At the CHGNet 0.3.0 (machine-learned potential) level, LiZnN (space group F-43m) (+1.6% biaxial strain in the (110) plane) (remark: without LO-TO splitting) shows an ω$_{max}$(Γ) of 391 1/cm.
At the MACE-MPA-0 (machine-learned potential) level, Bi$_{2}$CuNi$_{5}$ (space group Amm2, no. 38) (remark: without LO-TO splitting) shows an ω$_{max}$(Γ) of 213 1/cm.
According to EAM (force field), magnesium plumbide (space group Fm$\bar{3}$m, no. 225) (+3% [001] uniaxial strain) (remark: without LO-TO splitting) has an ω$_{max}$(Γ) of 163 1/cm.
In experiments on Si0.75Ge0.25 (diamond-type random alloy, Fd-3m), the highest zone-centre phonon is 502 cm⁻¹ (film, 300 K, Raman scattering). At the DFT-PBEsol level, GeSi3 (space group R3m) (remark: without LO-TO splitting) shows an ω$_{max}$(Γ) of 491 1/cm.
At the PET-OMat-S (machine-learned potential) level, HfNi2 (space group Fd-3m) (on the lattice of HfZn2) (remark: without LO-TO splitting) shows an ω$_{max}$(Γ) of 225 1/cm.
At the MACE-MPA-0 (machine-learned potential) level, ZnPb$_{2}$S$_{3}$ (space group P3m1, no. 156) (remark: without LO-TO splitting) shows an ω$_{max}$(Γ) of 273 1/cm.
According to SevenNet-0 (machine-learned potential), Ba$_{2}$SbTaO$_{6}$ (space group P4/mmm, no. 123) (remark: without LO-TO splitting) has an ω$_{max}$(Γ) of 564 1/cm.
According to DFT-PBE, LuRbSe$_{2}$ (space group R$\bar{3}$m, no. 166) (+1.5% [0001] uniaxial strain) (remark: without LO-TO splitting) has an ω$_{max}$(Γ) of 168 1/cm.
According to MACE-MPA-0 (machine-learned potential), SnPbBa$_{2}$O$_{6}$ (space group Fm$\bar{3}$m, no. 225) (at 6 gigapascals) (remark: without LO-TO splitting) has an ω$_{max}$(Γ) of 735 1/cm.
At the DFT-r2SCAN level, thorium monosulfide (space group Fm$\bar{3}$m, no. 225) (remark: without LO-TO splitting) shows an ω$_{max}$(Γ) of 275 1/cm.
According to PET-MAD-S 1.6+D3(BJ) (machine-learned potential), SrRb$_{4}$Se$_{2}$F$_{2}$ (space group P4/mmm, no. 123) (remark: without LO-TO splitting) has an ω$_{max}$(Γ) of 258 1/cm.
As measured, ZrGeO4 (I41/a) has a highest zone-centre phonon of 802 cm⁻¹ (powder, Raman spectroscopy). At the MACE-MPA-0 (machine-learned potential) level, ZrGeO4 (space group Cmmm) (remark: without LO-TO splitting) shows an ω$_{max}$(Γ) of 742 1/cm.
At the PBE+D3(BJ) level, K$_{3}$HI$_{2}$ (space group P4/mmm, no. 123) (remark: without LO-TO splitting) shows an ω$_{max}$(Γ) of 651 1/cm.
According to SevenNet-0 (machine-learned potential), Nb$_{4}$BCTe$_{2}$ (space group P$\bar{3}$m1, no. 164) (remark: without LO-TO splitting) has an ω$_{max}$(Γ) of 450 1/cm.
At the DFT-PBEsol level, PbZrBa$_{2}$O$_{6}$ (space group I4/m, no. 87) (remark: without LO-TO splitting) shows an ω$_{max}$(Γ) of 720 1/cm.
According to DFT-PBEsol, 1T-rhodium ditelluride ((0001) biaxial strain, ε = -1.2%) (remark: without LO-TO splitting) has an ω$_{max}$(Γ) of 200 1/cm.